According to HSE06+D3, scheelite-type BaWO4 (space group I41/a) has a calculated band gap of 6.41 eV. According to r2SCAN, ilmenite nickel titanium trioxide (remark: the highest polar mode's) has a TO phonon at Γ of 676 cm⁻¹. As measured, MnS (rock salt, Fm-3m) has a highest zone-centre phonon of 185 cm⁻¹ (infrared reflectance). At the HSE06 level, beta-manganous sulfide (space group No. 216) (remark: without LO-TO splitting) shows a highest zone-center phonon frequency of 279 cm⁻¹. Experimentally, SrSiO3 (C2/c) has a formation enthalpy of -1633.9 kJ/mol (298 K). According to vdW-DF-cx, alpha-SrSiO3 (space group C2/c) has a formation energy of -3.12 eV per atom. At the r²SCAN+D4 level, ZrGeTe4 (space group Cmc21) shows a formation energy of -0.60 eV per atom. Measurements on HfB2 (P6/mmm) find a = 3.142, c = 3.477 Å (AlB2 type). According to r2SCAN, AlB2-type hafnium diboride has a lattice constant a of 3.136 Å and a lattice constant c of 3.479 Å. Experimentally, ZnSnAs2 (I-42d) has a Young's modulus of 97.7 GPa. At the rVV10 level, chalcopyrite zinc tin diarsenide shows an isotropic shear modulus of 28.6 GPa, an isotropic Young's modulus of 72.6 GPa, an isotropic Poisson's ratio of 0.268, an elastic constant C11 of 76.6 GPa, an elastic constant C12 of 40.2 GPa and an elastic constant C13 of 39.5 GPa. At the r²SCAN+D4 level, C15 Laves phase CeIr2 shows a formation energy of -0.82 eV per atom. When Te (P3121) is measured, the band gap is 0.33 eV (0 K). According to G0W0 from r²SCAN, trigonal Te (space group P3121) (on the r2SCAN+rVV10 structure) has a calculated band gap of 0.56 eV. At the vdW-DF3-opt2 level, niobium iron antimonide half-Heusler shows a spin moment of Nb of 0.00 μB and a spin moment of Fe of 0.00 μB. Measurements on CrB2 (P6/mmm) find an ordered moment of 0.5 μB (hexagonal C32 (AlB2-type), single crystal, for Cr, neutron scattering). At the PBE+D3 level, AlB2-type chromium diboride (space group No. 191) shows a spin moment of Cr of 1.09 μB. At the revPBE level, LuFe2O4 (space group R-3m) shows a longitudinal speed of sound of 5.68 km/s, a transverse speed of sound of 2.85 km/s and a Debye temperature of 408 K. Experimentally, InSb2S4Cl (C2/m) has a volume of 24.32 Å³/atom (293 K, diffraction). At the rev-vdW-DF2 level, monoclinic InSb2S4Cl (space group No. 12) shows a volume of 24.4 Å³ per atom. According to MS2, cubic Mn3Al2Si3O12 (space group No. 230) has a spin moment of Mn of 4.28 μB. Measurements on CsAuI3 (I4/mmm) find a volume of 41.49 Å³/atom (297 K, diffraction). At the HSE06+D3 level, mixed-valence perovskite CsAuI3 shows a volume of 39.4 Å³ per atom. According to rev-vdW-DF2, pyrochlore-type lanthanum zirconium oxide has a calculated least direct gap of 3.96 eV.